Simulation summary

HSE06+D3 gives C₂H₁₂N₁₂O₄ in C2/c (P = 3 GPa) a calculated electronic band gap of 3.26 eV.
r2SCAN meta-GGA gives CuCdHgGaTe4 in I-4 a ρ_calc of 6.367 g/cm^3, a mean nearest-neighbour distance of 2.666 Å, a length of lattice vector a of 6.256 Å, a lattice parameter c of 12.75 Å and an average nearest-neighbor distance at the 4-coordinate Te site of 2.730 Å.
TM gives Co3Pd5 in P4/mmm (+3% biaxial strain in the (001) plane) an average DOS within approximately ±0.2 eV of the Fermi level of 0.948 states/eV per atom, a degree of spin polarisation around E_F of -71.55 % and a maximum spin magnetic moment on a single atom of 2.064 μB.
DFT (PBEsol) predicts that Sc₃Ga₂Al₃P₈ in Cmm2 (under biaxial strain of -0.8% in the (001) plane) has a mean atomic volume of 22.0 Å³/atom.
HSE06 hybrid DFT predicts that CdHfN₂ in P3m1 has a calculated smallest valence-to-conduction band gap at the same k-point of 2.202 eV, a G_H of 68.97 GPa, a Hill-averaged Young's modulus of 183.7 GPa, an elastic stiffness c11 of 333.8 GPa, an elastic stiffness c12 of 117.1 GPa and an elastic stiffness c13 of 94.30 GPa.
DFT (PBEsol) gives ordered Mg₀.₂Hg₀.₈Se₀.₄Te₀.₆ in I4̄m2 (remark: doubtful: differences from other cells or methods may come from unequal k-meshes, smearings or other settings) a G_H of 12.88 GPa, a Hill-averaged Young's modulus of 35.17 GPa and an elastic stiffness c44 of 17.47 GPa.
SCAN predicts that Sr₂ScAuO₆ in Fm3̄m (P = 6 GPa) (remark: doubtful) has an average electron effective mass of 0.51 m₀.
r²SCAN+rVV10 predicts that CoGe in P6₃/mmc (initialized in the P63/mmc phase) has an enthalpy of formation of -0.03 eV/atom.
HSE06+D3(BJ) predicts that C12H12CrO6 in R3 (at 0.5 GPa) has a mean atomic volume of 9.5 Å³/atom. Experimentally, C12H12CrO6 (R3) at ambient pressure has a volume of 10.30 Å³/atom (293 K, diffraction).
r2SCAN meta-GGA gives Fe3Al2 in Fdd2 (-2.4% biaxial strain in the (010) plane, other dimensions held) a total magnetic moment per atom of 1.35 Bohr magnetons per atom.
r2SCAN meta-GGA gives Sn9Si7 in P3m1 a mean atomic volume of 28.1 Å³/atom.
r2SCAN meta-GGA predicts that In₃AuAl₃Ge₂ in P6̄2m (under biaxial strain of +2.4% in the (101̄0) plane) has a lattice parameter c of 4.362 Å, a ρ_calc of 6.893 g/cm^3, a mean nearest-neighbour distance of 2.733 Å, a shortest In–neighbor distance in the first coordination shell of 2.834 Å, a maximum first-shell In–neighbour separation r_max of 3.734 Å and a strain component in the direction normal to (101̄0) of -1.927 %.
r²SCAN+D3(BJ) gives C8H6N2O2Se4 in P-1 a ρ_calc of 2.763 g/cm^3, a mean nearest-neighbour distance of 1.320 Å, a length of lattice vector a of 4.689 Å, a b-axis lattice constant of 6.009 Å, a lattice parameter c of 10.58 Å and a mean first-shell distance at the Se site of 1.853 Å.
r²SCAN+D3(BJ) gives InGaAlTe3 in Cm (+2.4% biaxial strain in the (001) plane, other dimensions held) a hole effective mass (harmonic mean over directions) of 0.717 m₀, an energy difference ΔE with respect to the unstrained lattice of 6.533 meV/atom and an average in-plane stress (tensile positive) of 1.283 GPa.
SOGGA11 gives CdCr₂VO₆ in R3 (R3 atomic arrangement with 12% mixed pairs) (remark: doubtful: it includes the strain energy of another functional's geometry) an E − E(R3 order, 100% unlike pairs) of 2.253 meV/atom.
MACE-MPA-0 (machine-learned potential) predicts that In2Ga3P4As in Cm (+1% uniaxial strain along [100]) has a mean atomic volume of 23.8 Å³/atom.
DFT (PBEsol) predicts that La₃ScBiSb₃ in Amm2 has an average DOS within approximately ±0.2 eV of the Fermi level of 0.166 states/eV per atom.
LDA (VWN) predicts that D022 NbAl3 in I4/mmm (+1% biaxial strain in the (110) plane) has an average DOS within approximately ±0.2 eV of the Fermi level of 0.169 states/eV per atom and a mean Fermi velocity ⟨v_F⟩ of 2.863 10⁵ m/s.
DFT-LDA predicts that La₃TiO₄Cl₅ in Pnma has a calculated smallest valence-to-conduction band gap at the same k-point of 3.476 eV.
PBEsol+DMFT predicts that HfMnAu₆ in C2/m (+2.4% axial strain in the [010] direction) has a largest lasting magnetic moment of any d shell in the paramagnetic regime of 3.882 μB and an instantaneous d-shell moment (maximum over sites) of 3.961 μB.
PET-OMAD-S (machine-learned potential) gives Ba3Nb2TiO9 in P-3m1 a mean atomic volume of 13.3 Å³/atom.
LAK gives TiMoReS₆ in P3m1 an average DOS within approximately ±0.2 eV of the Fermi level of 0.280 states/eV per atom and a maximum spin magnetic moment on a single atom of 0.907 μB.
r2SCAN meta-GGA predicts that ordered Mg₀.₅Cd₀.₅Se in P6̄m2 has an enthalpy of formation of -1.02 eV/atom.
SCAN predicts that Y₆CoBiSb in P6̄ (under biaxial strain of +3% in the (101̄0) plane) (remark: doubtful: the average over energy may be far from the value at the Fermi level itself, and can even change the other way) has an average DOS within approximately ±0.2 eV of the Fermi level of 1.216 states/eV per atom.
DFT (PBEsol) predicts that CsPo in Pbam (under biaxial strain of +3% in the (001) plane) has a hole effective mass (harmonic mean over directions) of 0.475 m₀, an energy difference ΔE with respect to the unstrained lattice of 4.027 meV/atom and an average in-plane stress (tensile positive) of 0.490 GPa.
LAK gives Sc₃Cu in Pm3̄m (remark: doubtful: the average over energy may be far from the value at the Fermi level itself, and can even change the other way) an average DOS within approximately ±0.2 eV of the Fermi level of 1.256 states/eV per atom.
r²SCAN+D3(BJ) gives Hf₂VS₆ in R3̄ (P = 2 GPa) (remark: doubtful) an average DOS within approximately ±0.2 eV of the Fermi level of 0.359 states/eV per atom.
r2SCAN meta-GGA predicts that HfTi₂Ni₄Sb₄ in Ama2 has an average electron effective mass of 1.30 m₀.
HSE06 hybrid DFT predicts that Ti₂NbMoSe₈ in Cm (under biaxial strain of +1% in the (100) plane) has a calculated electronic band gap of 0.00 eV.
r2SCAN meta-GGA predicts that YTiAu6 in P1 (P1 order with 67% unlike pairs) has a mean atomic volume of 18.4 Å³/atom.
PET-MAD-S 1.6 (machine-learned potential) gives RbLiGeF₆ in P312 (remark: without LO-TO splitting) a highest phonon wavenumber at q = 0 (without LO–TO splitting) of 605 1/cm.
OFR2 gives TiPd in P4/nmm an enthalpy of formation of -0.52 eV/atom.